First-principles data

With SevenNet-0 (machine-learned potential), we obtain for PdPt2Bi2 [R-3m] (+1% equibiaxial strain in (0001)) (remark: without LO-TO splitting) a top zone-centre optical mode of 135 1/cm.
With MACE-MPA-0 (machine-learned potential), we obtain for VNi8 [I4/mmm] a ΔH_f of -0.12 eV per atom.
Calculations on Cu2HfAs2 [P-3m1] with PBEsol yield a ΔH_f of -0.42 eV per atom.
With ωB97X, we obtain for SnGeSi6 [Pmm2] (under 4 GPa pressure) a theoretical smallest direct gap of 5.168 eV.
With HSE06, we obtain for MgPd2Ga [P4/mmm] a theoretical energy band gap of 0.00 eV.
Calculations on MnZnGa [P4/nmm] with r²SCAN-L (remark: doubtful: it includes the strain energy of another functional's geometry) yield a ΔH_f of -0.08 eV per atom.
With PBEsol, we obtain for Cd7S4Se3 [R3m] a ΔH_f of -0.60 eV per atom.
Calculations on CsLi2Cl2I [P21/m] with MACE-MPA-0 (machine-learned potential) yield a ΔH_f of -1.79 eV per atom.
Calculations on BaZrN2 [P4/nmm] with r2SCAN (remark: doubtful: two programs disagree under PBEsol) yield a theoretical energy band gap of 1.45 eV. Experiment gives it a band gap of 1.97 eV (polycrystal, optical absorption edge).
Calculations on SrCaLa2Pd4As4 [C2/m] with r2SCAN yield a DOS within ~0.4 eV of E_F of 0.305 states/eV per atom, an ω_max(Γ) of the simulation cell of 224.3 1/cm and a ΔE_mix vs. P-3m1 SrLaPd2As2 and P-3m1 CaLaPd2As2 of 5.062 meV per atom.
With r2SCAN, we obtain for In5Ga2P5As2 [R3m] (under 3 GPa pressure) a lowest zone-centre optic mode frequency (negative when imaginary) of 30.17 1/cm.
With HSE06, we obtain for AlPtS2 [R-3m] a theoretical energy band gap of 0.00 eV.
With HISS, we obtain for TiNbN [P4/nmm] a volume of 12.5 Å³/atom.
Calculations on BeHg2Te3 [P3m1] with PET-MAD-S 1.6 (machine-learned potential) (remark: without LO-TO splitting) yield a top zone-centre optical mode of 459 1/cm.
Calculations on B20 CoSi [P213] (ε_[110] = +1.2%, uniaxial) with PBEsol (remark: without LO-TO splitting) yield a top zone-centre optical mode of 438 1/cm. In the lab, unstrained CoSi (B20 cubic, P213) shows a highest zone-centre phonon of 423.4 cm⁻¹ (single crystal, 40 K, inelastic neutron scattering).
Calculations on ZrTa2C [Cmmm] with LDA (remark: without LO-TO splitting) yield a top zone-centre optical mode of 756 1/cm.
Calculations on Zr3CuAu2Ga3Sn3 [P-1] with HSE06 yield a DOS within ~0.4 eV of E_F of 0.314 states/eV per atom and a ΔE_mix vs. Pmmm ZrAuGaSn and Pmmm ZrCuGaSn of 2.850 meV per atom.
Calculations on Au3Li [P4/mmm] with PBEsol (remark: without LO-TO splitting) yield a top zone-centre optical mode of 392 1/cm.
With r2SCAN, we obtain for Ga3BNSb3 [Cm] a volume of 21.9 Å³/atom.
Calculations on Al2Ga2As3Sb [Amm2] with PET-OMat-S+D3(BJ) (machine-learned potential) yield a volume of 24.4 Å³/atom.
With PET-OMAD-S (machine-learned potential), we obtain for PdAs2 [C2/c] a bulk elastic modulus of 80 GPa.
With PBEsol on HSE06 bands + spin-orbit coupling, we obtain for Ge5Si3 [P-43m] an isotropically averaged electron mobility μ_e at 300 K of 1062 cm²/Vs and a direction-averaged hole drift mobility at 300 K of 1521 cm²/Vs.
Calculations on In2SbAs [P4/mmm] with PBEsol yield a DOS within ~0.4 eV of E_F of 0.548 states/eV per atom, an ω_max(Γ) of the simulation cell of 160.6 1/cm and a ΔE_mix vs. Fm-3m InAs and Fm-3m InSb of 44.22 meV per atom.
Calculations on SrMnCoAs2 [F222] with HSE06 (remark: doubtful) yield a volume of 21.8 Å³/atom.